First-principles data

Within MACE-MPA-0 (machine-learned potential), Hg2 Se1 Te1 (P3m1, no. 156) (pressurized to 8 GPa) is found to have a volume of 29.3 Å³ per atom. Within r2SCAN+rVV10, Bi1 Br1 Sn1 (P3m1, no. 156) is found to have a volume of 29.9 Å³ per atom. Experiment gives Mo (Im-3m) a volume of 15.57 Å³/atom (diffraction). Within GGA-PBEsol, Mo (Fm-3m) is found to have a volume of 15.5 Å³ per atom. Within PBE+D3(BJ), Be3 Mg1 O4 (I-42m, no. 121) ((100) plane strained biaxially by -1.5%) is found to have a volume of 7.8 Å³ per atom. Within GGA-PBEsol, Mg14 Na1 Nb1 (P-6m2, no. 187) ((11-20) plane strained biaxially by +1.5%) is found to have a volume of 22.5 Å³ per atom. Within SevenNet-0 (machine-learned potential), Ba2 Hf1 O6 Zr1 (P4/mmm, no. 123) is found to have a volume of 15.1 Å³ per atom. Measurements on TaNi3 (Pmmn) find a volume of 12.22 Å³/atom (diffraction). Within EAM (force field), D0a TaNi<sub>3</sub> is found to have a volume of 11.9 Å³ per atom. InGa3Te4 (P3m1) (+3% biaxial strain in the (0001) plane) was studied in PBE+D3(BJ), where its volume equals 32.5 Å³ per atom.